DFT results

Compound & Space group & observed & Method & Volume [Å³/atom] \\
\hline
CaCu2Pt3 & Cmmm & - & PET-OMAD-S (machine-learned potential) & 16.3 \\
β-Sn & I4$_{1}$/amd & volume = 27.05 Å³/atom (diffraction) & GGA-PBEsol & 26.9 \\
Ge$_{3}$Ni$_{4}$SiTi$_{4}$ & Pm & - & SevenNet-l3i5 (machine-learned potential) & 13.8 \\
PtCuTe2 & P4/mmm & - & GGA-PBEsol & 20.3 \\
Se$_{2}$Zr & P$\bar{3}$m1 & - & PBE+D3(BJ) & 24.3 \\
LaScTe & P4/nmm & - & r²SCAN & 28.1 \\
Ni3In2Sb2 & C2/m & - & r²SCAN & 18.0 \\
AlGaN$_{2}$ & P4/mmm & - & r²SCAN & 8.9 \\
GeN$_{8}$Si$_{3}$Sn$_{2}$ & Pm & - & GGA-PBEsol & 12.6 \\
Ba$_{2}$HfO$_{9}$SrTi$_{2}$ & Cmmm & - & MACE-MPA-0 (machine-learned potential) & 13.4 \\
Al$_{5}$As$_{3}$P$_{2}$ & R3m & - & GGA-PBE & 22.4 \\
Ga$_{2}$N$_{3}$Sc & Cm & - & GGA-PBE & 12.7 \\